{"compound": "Ga3Bi3Te4Se2", "space_group": "P-1", "method": "r2SCAN meta-GGA", "cell volume per atom [A^3/atom]": 29.6}
{"compound": "GaSc2In2N5", "space_group": "C2/m", "method": "DFT-LDA", "cell volume per atom [A^3/atom]": 11.1}
{"compound": "In2Au4SbBi", "space_group": "Fmmm", "method": "DFT (PBEsol)", "cell volume per atom [A^3/atom]": 23.1}
{"compound": "Nb2PdPt5", "space_group": "C222", "method": "PET-MAD-S 1.6 (machine-learned potential)", "cell volume per atom [A^3/atom]": 15.6}
{"compound": "SrW2O6", "space_group": "C2/m", "system": "biaxial ε∥ = -1.5%, (001) plane", "method": "HISS+SOC", "cell volume per atom [A^3/atom]": 13.6}
{"compound": "BaAuSi3", "space_group": "I4mm", "method": "optB88-vdW", "cell volume per atom [A^3/atom]": 21.4}
{"compound": "Nb3Pd", "space_group": "Pm-3n", "method": "PET-OMat-S (machine-learned potential)", "cell volume per atom [A^3/atom]": 17.6}
{"compound": "GeScSbSe", "space_group": "P3m1", "method": "BEEF-vdW", "cell volume per atom [A^3/atom]": 33.2}
{"compound": "Ga", "space_group": "R-3m", "system": "under 3 GPa pressure", "method": "DFT-LDA", "cell volume per atom [A^3/atom]": 20.1, "experiment": "Ga (Cmcm) at ambient pressure: volume = 18.68 Å³/atom (257 K, diffraction)"}
{"compound": "chalcopyrite CdGeP2", "space_group": "I-42d", "method": "MACE-MPA-0 (machine-learned potential)", "cell volume per atom [A^3/atom]": 23.2, "experiment": "volume = 22.15 Å³/atom (diffraction)"}
{"compound": "Mg2RuH6", "space_group": "Fm-3m", "method": "r2SCAN meta-GGA", "cell volume per atom [A^3/atom]": 8.0}
{"compound": "Au2MgZnAs2", "space_group": "P-4m2", "method": "r2SCAN meta-GGA", "remark": "doubtful: it relaxed to a cell whose proportions differ from the given one's by over 8%", "cell volume per atom [A^3/atom]": 19.8}
{"compound": "ZnCd2C3N6", "space_group": "C2/m", "system": "+2% biaxial strain in the (010) plane", "method": "r²SCAN+D3(BJ)-ATM", "cell volume per atom [A^3/atom]": 12.4}
{"compound": "InGa3Te3S", "space_group": "P3m1", "method": "HSE06+D3", "cell volume per atom [A^3/atom]": 29.9}
{"compound": "Fr2GeCl4", "space_group": "I4/mmm", "method": "r2SCAN meta-GGA", "cell volume per atom [A^3/atom]": 35.2}
{"compound": "NbRu3", "space_group": "P63/mmc", "method": "DFT (PBEsol)", "cell volume per atom [A^3/atom]": 14.3}
{"compound": "CuAlCOCl4", "space_group": "P-1", "method": "DFT-LDA", "cell volume per atom [A^3/atom]": 21.1, "experiment": "volume = 24.41 Å³/atom (298 K, diffraction)"}
{"compound": "NbSnS4", "space_group": "P2/m", "method": "r²SCAN+D3(BJ)", "cell volume per atom [A^3/atom]": 21.8}
{"compound": "La2SbO2", "space_group": "I4/mmm", "method": "DFT (PBEsol)", "cell volume per atom [A^3/atom]": 22.3}
{"compound": "LiThNSe", "space_group": "R-3m", "method": "r2SCAN meta-GGA", "cell volume per atom [A^3/atom]": 19.1}
{"compound": "RbAgS", "space_group": "P63/mmc", "method": "PET-OMAD-S (machine-learned potential)", "cell volume per atom [A^3/atom]": 26.0}
{"compound": "In2Ga2PAs3", "space_group": "P3m1", "method": "CAM-B3LYP", "cell volume per atom [A^3/atom]": 24.9}
{"compound": "InAlPSb", "space_group": "P2221", "method": "PBEsol+D3(BJ)+SOC", "cell volume per atom [A^3/atom]": 26.1}
{"compound": "K2BrI", "space_group": "R-3m", "method": "DFT (PBEsol)", "cell volume per atom [A^3/atom]": 38.6}